Calculated properties

Ga3Al3P2As4 (P3m1) / SevenNet-l3i5 (machine-learned potential) / formation energy from the elements: -0.45 eV atom⁻¹
Cd4As2S (P3m1), (11-20) surface, 8.9 Å film / PBEsol / mean nearest-neighbour distance: 2.498 Å / extent of the slab's atomic coordinates along the surface normal: 7.593 Å / minimum nearest-neighbour distance: 2.384 Å
CN₂Ta₂W (No. 38) / PBE / atomic volume: 11.5 A^3/atom
4H-Cu (P63/mmc), (0001) surface, 4.2 Å film / PBE+D4 (remark: doubtful: it includes the strain energy of another functional's geometry) / surface formation energy: 1.92 J/m2 [observed: Cu (Fm-3m): mean surface energy = 1.65 J/m² (solid-vapour)]
MoNbSe₈W₂ (No. 25), substitutional gallium on the tungsten site (site 2 of 2), 1 in 4 / GFN1-xTB (tight binding) / electronic density of states near the Fermi level (within about 0.4 eV): 0.493 states/eV per atom
FeB-type hafnium monosilicide, (100) face, 3.4 Å film / PBEsol / surface formation energy: 2.64 J/m2
GeSiO4 (P21/c), (010) surface, 6.6 Å film / HSE06@PBE / ionisation energy: 9.86 eV
GeSi₃ (No. 12) / LDA / unit-cell parameter a: 12.79 Å / unit-cell edge length b: 3.864 Å / c lattice constant: 6.683 Å / lattice parameter β (conventional cell): 100.0 degrees
Al₁₂MoWZr₂ (No. 47) / LAK (remark: doubtful: it includes the strain energy of another functional's geometry) / formation energy from the elements: -0.37 eV atom⁻¹
strontium nickel molybdate (No. 87) / PBE (remark: not the ground state) / atomic volume: 12.4 A^3/atom [observed: volume = 12.16 Å³/atom (diffraction)]
MgFe2O3 (I4/mmm), (001) surface, 6.4 Å film / PBEsol / total magnetic moment per atom: 1.31 μB per atom
Na₂Zn (No. 140), (101) face, 4.5 Å film / PBE / surface formation energy: 0.28 J/m2
wurtzite aluminium arsenide, (101̄0) face, 6.9 Å film / PBEsol / surface formation energy: 0.70 J/m2
AgAsSr (No. 194), neutral arsenic on the silver site, 24-atom cell, from the pure elements / WC (remark: doubtful: it includes the strain energy of another functional's geometry) / E_f: 0.64 eV
CoSBr (Pmmn), sheet, 1 layer / PBE / electronic density of states near the Fermi level (within about 0.2 eV): 0.311 states/eV per atom
Mo2SSe3 (P3m1), Bi substituting for Mo (next to 6 Se), 1 in 8 / PBE+D3(BJ) / ΔE_sub: 5.48 eV
wurtzite magnesium selenide, (112̄0) face, 6.3 Å film / PBEsol / ionisation energy: 6.14 eV
rhombohedral lanthanum aluminium oxide, neutral lanthanum vacancy, 40-atom cell / PBE (remark: doubtful: the moment doesn't fit the electron count, so bands are partly filled on this k-mesh) / net spin magnetization integrated over the cell: 1.664 μ_B / maximum site-projected spin moment: 0.082 μ_B
GeHfO₈SiSn (No. 82) / PBE / CBM effective mass: 0.36 m0
CdGe₂Li₂Sn (No. 160), (112̄0) face, 4.5 Å film / PBEsol / surface formation energy: 0.56 J/m2
Mo₃Se₂Te₆W (No. 25), neutral tellurium interstitial, 24-atom cell, from the pure elements / rev-vdW-DF2 / E_f: 3.44 eV
AuCuSn2 (P-3m1) / RPBE / electronic density of states near the Fermi level (within about 0.2 eV): 0.319 states/eV per atom / Fermi-surface average of vF: 11.80 10⁵ m/s
As₂Hf₃PRu₃ (No. 143), substitutional antimony on the arsenic site (next to 3 Hf and 6 Ru), 1 in 6 / PBEsol / unit-cell parameter a: 6.462 Å / c lattice constant: 3.918 Å / average bond length at the dopant site (9 nearest neighbors): 2.687 Å / per-atom volume change ΔV/V0: 1.808 %
GaInO₆Sc₂ (No. 146) / SevenNet-l3i5+D3(BJ) (machine-learned potential) / aggregate shear-wave velocity VS: 3.623 km s⁻¹ / Debye temperature from elastic wave velocities: 534.1 K